Simulation summary

PET-OMat-S (machine-learned potential) gives Al10CoTa (space group R-3, rhombohedral) an energy of formation of -0.13 eV/atom.
PBE+U predicts that F5KMnRb2 (space group P4/mbm, tetragonal) has a lattice constant a of 7.403 Å and a lattice constant c of 6.792 Å.
As measured, unstrained MgGeO3 (Pbca) has an optical gap of 5.68 eV (polycrystal, 295 K, diffuse reflectance). HSE06@PBE gives ilmenite-type MgGeO3 (space group R-3) (-0.75% uniaxial strain along [11-20]) a computed band gap of 6.11 eV.
BLYP gives Al3B5N8 (space group C2) (remark: doubtful) a hole mass (harmonic mean over directions) of 1.458 m_e.
DFT (PBEsol) predicts that BaO6SnSrZr (space group F-43m, cubic) (under biaxial strain of +1.6% in the (001) plane, other dimensions fixed) has a computed band gap of 3.97 eV.
Experimentally, NiSi (Pnma) has a volume of 12.15 Å³/atom (diffraction). DFT (PBE) gives B20 nickel monosilicide a volume of 11.5 Å³/atom.
DFT (r2SCAN) gives AgORb (space group P4/nmm, tetragonal) (lattice fixed to that of RbKO) (remark: doubtful) a hole mass (harmonic mean over directions) of 2.277 m_e.
PET-OMat-S (machine-learned potential) gives Sc2CoFeO6 (space group R3) a shear modulus (Hill average) of 79.03 GPa, a Young's modulus (Hill average) of 206.2 GPa, an elastic constant C11 of 294.7 GPa, an elastic constant C12 of 152.6 GPa, an elastic constant C13 of 116.6 GPa and an elastic constant C33 of 239.4 GPa.
Measurements on AlGa3N4 (alloy, P63mc) find a band gap of 3.95 eV (film, 106 nm, 300 K, spectroscopic ellipsometry). RPBE+D3 gives AlGa3N4 (space group Cm, monoclinic) a computed band gap of 2.58 eV.
DFT (r2SCAN) predicts that a sheet of ScGeBiSe4 has a mean distance to the nearest neighbour of 2.764 Å, a height between the outermost atoms of 9.892 Å, a lattice constant a of 4.009 Å and a mean distance from the Se site to its first shell of neighbours of 2.848 Å.
PET-OMat-S (machine-learned potential) gives ScVGe4 (space group F222) (-1% biaxial strain in the (010) plane) a volume of 16.4 Å³/atom.
Experimentally, InP (F-43m) has a Poisson's ratio of 0.292 (isotropic average of measured elastic constants), a nanoindentation hardness of 5.1 GPa and a longitudinal speed of sound of 5.13 km/s. Experimentally, InP (zincblende, F-43m) has a transverse speed of sound of 3.1 km/s (300 K). DFT (r2SCAN) gives wurtzite indium(III) phosphide an elastic constant C33 of 135.6 GPa, an elastic constant C44 of 28.14 GPa, a Poisson's ratio (Hill average) of 0.287, a Vickers hardness (empirical estimate) of 5.109 GPa, a longitudinal speed of sound in a polycrystal of 4.910 km/s and a transverse speed of sound in a polycrystal of 2.684 km/s.